Simulation summary

| compound | space group | case | functional | result | experimental value |
|---|---|---|---|---|---|
| Bi3InS3Se3 | R3m | -1% biaxial strain in the (001) plane | PET-MAD-S 1.6+D3(BJ) (machine-learned potential) | atomic volume 26.1 Å^3/atom | - |
| Pd3GaBiS2 | R-3m | -1.5% biaxial strain in the (10-10) plane | PBE | unit cell dimension c 14.31 Å; ρ 8.195 g/cm^3; mean nearest-neighbour distance 2.523 Å; d_min(Bi–first shell) 2.890 Å; longest Bi bond length in the first coordination shell 2.914 Å; lattice strain Δd/d0 of the (101̄0) planes 1.768 % | - |
| monoclinic Ti₄NbN₅ | C2/m | - | PBE | d_min(Nb–first shell) 2.179 Å; longest Nb bond length in the first coordination shell 2.191 Å | - |
| ZrO2 | P42/nmc | - | SevenNet-l3i5 (machine-learned potential) | energy relative to the P21/c phase 41.81 meV atom⁻¹ | - |
| Pb2SiGeN4 | P3m1 | - | HSE06@PBE | calculated E_gap 1.43 eV | - |
| monoclinic NbW₆MoPt₄ | Pm | +1% (010) biaxial strain | PBEsol | longest Pt bond length in the first coordination shell 3.068 Å; lattice strain Δd/d0 of the (010) planes -0.777 % | - |
| orthorhombic ordered In₀.₅Al₀.₅P₀.₅As₀.₅ | Pmm2 | -0.75% (001) biaxial strain | PBEsol | strain-induced change in total energy 0.848 meV atom⁻¹; mean in-plane stress σ∥ (positive = tensile) -0.747 GPa | - |
| tetragonal titanium digermanide (TiGe₂) | I4/mmm | - | PET-OMat-S (machine-learned potential) | atomic volume 16.4 Å^3/atom | TiGe2 (Fddd): volume = 15.97 Å³/atom (diffraction) |
| trigonal Sn₃Se₂Te | P3̄m1 | -1.5% (0001) biaxial strain | PBEsol | strain-induced change in total energy 3.110 meV atom⁻¹; mean in-plane stress σ∥ (positive = tensile) -1.130 GPa | - |
| trigonal ordered CuIn₀.₂₅Ga₀.₇₅O₂ | P3̄m1 | +3% (0001) biaxial strain | SevenNet-l3i5 (machine-learned potential) | atomic volume 12.6 Å^3/atom | - |
| 2H-gallium phosphide | - | -1.5% (0001) biaxial strain | HSE06@PBE | calculated E_gap 2.07 eV | GaP (wurtzite, P63mc): band gap = 2.13 eV (nanostructure, 4 K) |
| Ba3In2O3Se3 | Imm2 | - | PBE+D3 | E_form -1.74 eV per atom | - |